alpha-Sr2VO4, (100) in-plane biaxial strain of +0.8%
functional: mBEEF
calculated band gap: 0.0 eV
experiment: Sr2VO4 (I4/mmm): band gap 0.2 eV (film, optical conductivity)

Ti4NbS5Se5 (space group No. 156)
functional: MN15-L
calculated band gap: 0.0 eV

BeZnGe2N4 (space group I-4), at 3 GPa
functional: HSE06 hybrid DFT
calculated band gap: 3.9 eV

IrNiIn4 (space group No. 123), using the IrNiSn4 cell parameters
functional: DFT (PBEsol)
calculated band gap: 0.0 eV

LaZr2NbO8 (space group I-4)
functional: HSE06 hybrid DFT
calculated band gap: 5.1 eV

Mg2SiTe4 (space group No. 121)
functional: HLE16
calculated band gap: 2.1 eV

HfMnAu4 (space group P4/mmm)
functional: r2SCAN+SOC
calculated band gap: 0.0 eV

LiSn2I5 (space group No. 5)
functional: HSE12s+SOC
calculated band gap: 1.5 eV

Sc2InGaO6 (space group No. 164)
functional: HSE06 hybrid DFT
calculated band gap: 3.8 eV

RuGa2 (space group Fddd), -1% biaxial strain in the (100) plane
functional: DFT-LDA
calculated band gap: 0.2 eV
experiment: unstrained RuGa2 (Fddd): optical gap 0.85 eV (300 K, direct)

Ga2Sc2AlN5 (space group No. 160)
functional: evGW0@r2SCAN
calculated band gap: 1.9 eV

ordered CuBr1.5Cl0.5 (space group No. 6), using the Ag2Br3Cl cell parameters
functional: HSE06+D3(BJ)
remark: doubtful
calculated band gap: 1.1 eV

ordered ZnS0.25Se0.75 (space group No. 8), under biaxial strain of -1.5% in the (001) plane, other dimensions fixed
functional: DFT (PBEsol)
calculated band gap: 1.4 eV

InAlPSb (space group No. 25)
functional: HSE06 hybrid DFT
calculated band gap: 0.9 eV

Ga3Al2NSb4 (space group No. 160)
functional: HISS
calculated band gap: 0.0 eV

AuInS2 (space group No. 31)
functional: r2SCAN+D3(BJ)-ATM
calculated band gap: 0.0 eV

InGa4P2As3 (space group No. 160), (0001) in-plane biaxial strain of -2.4%
functional: HSE06 hybrid DFT
calculated band gap: 1.5 eV

hexagonal GeSb4Te7 (space group P-3m1), +1.6% uniaxial strain along [1-100]
functional: SOGGA
remark: doubtful: the gap is so narrow that the bands may be crossed or inverted
calculated band gap: 0.1 eV
experiment: GeSb4Te7 (amorphous): optical gap 0.5 eV (film, optical transmission)

InAg3 (space group No. 47)
functional: r2SCAN meta-GGA
calculated band gap: 0.0 eV

ScRh3C (space group No. 221)
functional: r2SCAN meta-GGA
calculated band gap: 0.0 eV

Li4RaSb2 (space group No. 166), under biaxial strain of +1% in the (0001) plane, other dimensions fixed
functional: HSEsol
calculated band gap: 1.0 eV

Fr2AsCl5 (space group No. 107)
functional: HSE06 hybrid DFT
calculated band gap: 4.2 eV

ordered Mg0.5Cd0.5S (space group No. 141)
functional: HSE06 hybrid DFT
calculated band gap: 1.8 eV

ZrMo2AlN4 (space group No. 156), using the WMo2AlN4 cell parameters
functional: HSE06 hybrid DFT
calculated band gap: 0.0 eV

SrPb2SnO (space group No. 123), using the Ba2SrSnO cell parameters
functional: WC
calculated band gap: 0.0 eV

RbK4AuAs2 (space group No. 166)
functional: HISS
calculated band gap: 1.7 eV

zinc-blende aluminum nitride, [111] axis strained uniaxially by +1.5%
functional: GW (G₀W₀@HSE06)
calculated band gap: 5.3 eV
experiment: unstrained AlN (zincblende, F-43m): band gap 5.34 eV

TiMnTe4 (space group No. 164), under +2.25% shear between [11-20] and [0001]
functional: HSE03
calculated band gap: 0.0 eV

NaRa2O6Br (space group No. 225)
functional: DD-r2SCANH
calculated band gap: 3.8 eV

Ni2CuAl (space group No. 139), (001) in-plane biaxial strain of +1%
functional: HSE06 hybrid DFT
calculated band gap: 0.0 eV

ScNi4Ga (space group F-43m)
functional: r2SCAN meta-GGA
calculated band gap: 0.0 eV

SnH (space group No. 166)
functional: CAM-B3LYP
remark: doubtful
calculated band gap: 2.6 eV